Simulation summary

As measured, GeO2 (P3121) has a = 4.98 Å (quartz). alpha-quartz germanium oxide (P3_121, no. 152) was studied in revPBE, where its unit cell dimension a equals 5.173 Å and its cell length c equals 5.823 Å.

In experiments on MnPtSn (F-43m), a = 6.264 Å (polycrystal). half-Heusler MnPtSn (F-43m) was studied in HSE06+D3 (remark: D3 may have made this false), where its unit cell dimension a equals 6.172 Å.

Experimentally, BN (F-43m) has a = 3.616 Å (c-BN, 298 K, X-ray structural analysis). Within LDA, boron nitride (F-43m, no. 216) is found to have a unit cell dimension a of 3.581 Å.

As measured, Cu2CdSiS4 (Pmn21) has a = 7.6, b = 6.48, c = 6.25 Å (diffraction, on the paper's own axes). Within r2SCAN+rVV10, Cu2CdSiS4 (Pmn2_1, no. 31) is found to have a unit cell dimension a of 7.581 Å, a cell parameter along the b axis of 6.406 Å and a cell length c of 6.219 Å.

KYbW2O8 (C2/c) was studied in HSE06+D3, where its unit cell dimension a equals 10.534 Å, its cell parameter along the b axis equals 10.209 Å, its cell length c equals 7.422 Å and its β angle equals 130.70 deg.

Experiment gives Na2Ti2Sb2O (I4/mmm) a = 4.144, c = 16.561 Å. Na2Ti2Sb2O (I4/mmm, no. 139) was studied in revPBE, where its unit cell dimension a equals 4.192 Å and its cell length c equals 17.005 Å.

Measurements on PrPt2 (Fd-3m) find a = 7.709 Å. PrPt2 (Fd-3m) was studied in BEEF-vdW, where its unit cell dimension a equals 7.882 Å.

Experiment gives ZrNiSn (F-43m) a = 6.11 Å (half-Heusler, MgAgAs type). Within PBE, half-Heusler zirconium nickel stannide (F-43m, no. 216) is found to have a unit cell dimension a of 6.150 Å.

As measured, Ta2C (P-3m1) has a = 3.097, c = 4.94 Å. Within HSE06+D3, α-ditantalum carbide is found to have a unit cell dimension a of 3.073 Å and a cell length c of 4.880 Å.

Within RPBE, Pb3BiV3O12 (Cc, no. 9) is found to have a unit cell dimension a of 11.261 Å, a cell parameter along the b axis of 15.966 Å, a cell length c of 9.711 Å and a β angle of 125.40 deg.

Experimentally, ZnSb2O6 (P42/mnm) has a = 4.67, c = 9.26 Å (trirutile). Within MS2, trirutile zinc antimonate is found to have a unit cell dimension a of 4.696 Å and a cell length c of 9.326 Å.

Measurements on Zr3N4 (I-43d) find a = 6.74 Å (diffraction). Within LDA, cubic trizirconium tetranitride is found to have a unit cell dimension a of 6.657 Å.

As measured, CaZnOS (P63mc) has a = 3.757, c = 11.404 Å. calcium zinc oxysulfide (P6_3mc, no. 186) was studied in vdW-DF3-opt2, where its unit cell dimension a equals 3.741 Å and its cell length c equals 11.326 Å.

In experiments on PrLuSe3 (Cmcm), a = 4.005, b = 12.996, c = 9.865 Å (single crystal, 193 K, single-crystal X-ray diffraction, on the paper's own axes). Within r2SCAN+D4, PrLuSe3 (Cmcm, no. 63) is found to have a unit cell dimension a of 4.025 Å, a cell parameter along the b axis of 13.060 Å and a cell length c of 9.937 Å.

Within rVV10, CuCd(SeO3)2 (P21/c) is found to have a unit cell dimension a of 7.681 Å, a cell parameter along the b axis of 10.488 Å, a cell length c of 7.276 Å and a β angle of 93.73 deg.

As measured, YCl3 (C2/m) has a = 6.92, b = 11.94, c = 6.44 Å (diffraction, on the paper's own axes). yttrium(III) chloride (C2/m, no. 12) was studied in BLYP (remark: it relaxed far from the starting structure), where its unit cell dimension a equals 7.117 Å, its cell parameter along the b axis equals 12.328 Å, its cell length c equals 11.056 Å and its β angle equals 103.11 deg.

K3Ta2AsSe11 (Cc, no. 9) was studied in PBE, where its unit cell dimension a equals 15.221 Å, its cell parameter along the b axis equals 13.521 Å, its cell length c equals 10.063 Å and its β angle equals 98.80 deg.

Measurements on Sm2O3 (C2/m) find a = 14.16, b = 3.621, c = 8.84 Å (powder X-ray diffraction, on the paper's own axes). Within revTPSS, Sm2O3 (C2/m) is found to have a unit cell dimension a of 14.190 Å, a cell parameter along the b axis of 3.625 Å, a cell length c of 8.867 Å and a β angle of 99.80 deg.

Measurements on PrRu4P12 (Im-3) find a = 8.052 Å (filled skutterudite). filled skutterudite PrRu4P12 was studied in HSE06, where its unit cell dimension a equals 8.028 Å.

As measured, CoSb2O6 (P42/mnm) has a = 4.649, c = 9.276 Å (powder, neutron diffraction). Within BLYP, trirutile cobalt(II) antimonate is found to have a unit cell dimension a of 4.777 Å and a cell length c of 9.562 Å.

In the lab, ZnGeN2 (Pna21) shows a = 5.467, b = 6.446, c = 5.191 Å (powder XRD, on the paper's own axes). Within LAK, orthorhombic ZnGeN2 (Pna21) is found to have a unit cell dimension a of 5.519 Å, a cell parameter along the b axis of 6.514 Å and a cell length c of 5.250 Å.

Experiment gives GeSe (Pnma) a = 10.79, b = 3.82, c = 4.38 Å (diffraction, on the paper's own axes). α-germanium monoselenide (Pnma, no. 62) was studied in r2SCAN, where its unit cell dimension a equals 11.187 Å and its cell length c equals 4.683 Å.

Measurements on MnF2 (P42/mnm) find a = 4.873 Å (rutile). Within vdW-DF3-opt2, rutile MnF2 (P42/mnm) is found to have a unit cell dimension a of 4.874 Å and a cell length c of 3.300 Å.

tantalum(III) chloride (C2/m, no. 12) was studied in PBE, where its unit cell dimension a equals 6.273 Å, its cell parameter along the b axis equals 9.916 Å, its cell length c equals 7.151 Å and its β angle equals 98.03 deg.